Simulation summary

| Crystal | Symmetry | Method | Volume [Å³ per atom] | experiment |
|---|---|---|---|---|
| Y₃InO | Pm-3m, no. 221 | r²SCAN | 21.7 | - |
| Sr₃PdIn | C2/m, no. 12 | r²SCAN | 35.9 | - |
| Ba2Au2Sn | C2/c | r²SCAN | 30.3 | - |
| Ca8CdTl2 | C2/m | r²SCAN | 33.5 | - |
| BaAgZnSn₂ | I-4m2, no. 119 | r²SCAN | 26.5 | - |
| MgPt₈In₂ | Immm, no. 71 | r²SCAN | 16.8 | - |
| V₂Co₂GaSb | I-42d, no. 122 | r²SCAN | 14.8 | - |
| Sr₂Pd₃ZnGa₄ | P-4m2, no. 115 | r²SCAN | 20.0 | - |
| Cr2Ni6Pd | C2/m | r²SCAN | 11.5 | - |
| Ti₄VB₆ | Cmmm, no. 65 | r²SCAN | 9.8 | - |
| CdFe2PaO6 | P1 | r2SCAN+U | 12.4 | - |
| Th2Au | I4/mcm | r²SCAN | 28.0 | volume 27.79 Å³/atom (diffraction) |
| Sc₂PtSi | Amm2, no. 38 | r²SCAN | 18.6 | - |
| TiCrB₃ | Cmcm, no. 63 | r²SCAN | 8.5 | - |
| Li₂NpMo₂O₁₀ | P-1, no. 2 | r²SCAN | 15.0 | - |
| AgPbH2Cl8 | P-1 | r2SCAN+rVV10 | 24.1 | - |
| MnB12H12 | C2/m | r2SCAN+rVV10 | 8.5 | - |
| Li₃Hg₂Tl | P4/mmm, no. 123 | r²SCAN | 18.8 | - |
| Y₂Co₃IrP₄ | P-4m2, no. 115 | r²SCAN | 14.2 | - |
| LiBH₃ | C2/m, no. 12 | r²SCAN | 7.2 | - |
| KYbMo₂O₈ | Pbcn, no. 60 | r²SCAN | 15.2 | volume 15.13 Å³/atom (273 K, diffraction) |
| YAl₈ | I4/mmm, no. 139 | r²SCAN | 17.8 | - |
| AmBrCl | Pnma, no. 62 | r2SCAN+rVV10 | 26.0 | - |
| C₅H₁₁Cl₂N₃ | P2₁, no. 4 | r2SCAN+rVV10 | 9.8 | volume 10.08 Å³/atom (150 K, diffraction) |